{"compound": "Co3CuNi4", "space_group": "Cm", "system": "+3% biaxial strain in the (001) plane, other dimensions held", "method": "r2SCAN meta-GGA", "calculated energy gap [eV]": 0.00}
{"compound": "4H-tin(IV) sulfide", "system": "uniaxially strained by +1% along [11-20]", "method": "HSE06+D3", "calculated energy gap [eV]": 2.25, "measured": "unstrained SnS2 (4-layer polytype, P63mc): band gap = 2.22 eV (optical absorption)"}